Computed values

Calculations on monoclinic RbInBr4 (space group No. 14) with r²SCAN yield a computed band-gap energy of 2.4 eV.
Calculations on the orthorhombic HfTiO4 (100) surface (space group No. 31) (5.8 Å slab) with HSE06 yield a computed band-gap energy of 5.8 eV. Measurements on HfTiO4 (orthorhombic, Pbcn) find an optical gap of 3.42 eV (film, annealed, indirect allowed transition, XPS Hf:Ti 0.38:0.62, optical absorption).
Calculations on trigonal Pt2Se3Te (space group No. 156) with PBE+D3(BJ) yield a computed band-gap energy of 0.0 eV.
With LDA, we obtain for the alpha-SrSi2 (001) surface (6.5 Å slab) a computed band-gap energy of 0.0 eV. In experiments on bulk SrSi2 (P4132), the band gap is 0.04 eV (infrared optical conductivity).
With LDA, we obtain for the (11-20) surface of AgCrSeTe (space group R3m) (7.5 Å film) a computed band-gap energy of 0.0 eV.
With PBEsol, we obtain for fluorite CdF2 a computed band-gap energy of 2.8 eV. Experiment gives it a band gap of 7.8 eV (an indirect gap, at an unstated temperature).
Calculations on triclinic HfSn3Ge2Si2O16 (space group No. 1) with HSE06@PBE yield a computed band-gap energy of 4.8 eV.
With AM05, we obtain for a thin film exposing the (111) face of Mg2Si (slab thickness of about 15 Å) a computed band-gap energy of 0.4 eV.
With PBE+D3, we obtain for Sr2CuO3 (space group Immm) a computed band-gap energy of 0.0 eV. Measurements on it find an optical gap of 1.5 eV (roughly, the absorption edge, at an unstated temperature).
Calculations on lonsdaleite Ge with HSE06 yield a computed band-gap energy of 0.4 eV.
Calculations on an isolated sheet of trigonal HfSSe (space group No. 156) (1L) with HSE06@PBE yield a computed band-gap energy of 1.5 eV.
Calculations on trigonal Cd2SeTe (space group No. 156) with PBE yield a computed band-gap energy of 0.3 eV.
With HSE06, we obtain for rhombohedral Li2VBiO6 (space group No. 146) a computed band-gap energy of 2.4 eV.
Calculations on monoclinic Cu2GeSe3 (space group No. 9) with r²SCAN (remark: doubtful: the gap is so narrow that the bands may be crossed or inverted) yield a computed band-gap energy of 0.1 eV. In experiments on it, the band gap is 0.81 eV (300 K, optical absorption edge).
Calculations on the MnP-type PdSi (010) surface (space group No. 62) (6.9 Å slab) with PBEsol yield a computed band-gap energy of 0.0 eV. In the lab, bulk PdSi (B31, Pnma) shows a band gap of 0 eV (a metal, no gap).
With HSE06, we obtain for rhombohedral GeSe (remark: doubtful) a computed band-gap energy of 0.4 eV. When GeSe (Pnma) is measured, the band gap is 1.0 eV (single crystal, optical absorption).
Calculations on alpha-Ga2O3 with HSEsol yield a computed band-gap energy of 4.4 eV. Measurements on Ga2O3 (R-3c) find a band gap of 5.1 eV (α, corundum).
With LAK, we obtain for Ni3Cu (space group C2/m) a computed band-gap energy of 0.0 eV.
With HSE06, we obtain for B1 ScN a computed band-gap energy of 0.9 eV. Experimentally, it has a band gap of 0.9 eV.
With HSEsol, we obtain for CuPt-ordered InGaAs2 (space group No. 160) (remark: doubtful: the result may owe much to the strain of another method's geometry) a computed band-gap energy of 0.2 eV. In the lab, Ga0.5In0.5As (alloy) shows a band gap of 0.8 eV (polycrystal, 100 K, direct, n = 5e16 to 2.5e18 cm-3, photoconductivity).
With HSE06@PBE, we obtain for an isolated sheet of AlB3N4 a computed band-gap energy of 5.1 eV.
With PBEsol, we obtain for tetragonal HfZrTiGeO8 (space group No. 82) a computed band-gap energy of 3.2 eV.
Calculations on scrutinyite-type SnO2 with PBE0@PBE yield a computed band-gap energy of 3.7 eV. Experimentally, SnO2 (Pbcn) has a band gap of 3.74 eV (film, optical transmission).
Calculations on the (110) surface of TiRu2Cu (space group P4/mmm) (8.7 Å film) with LDA yield a computed band-gap energy of 0.0 eV.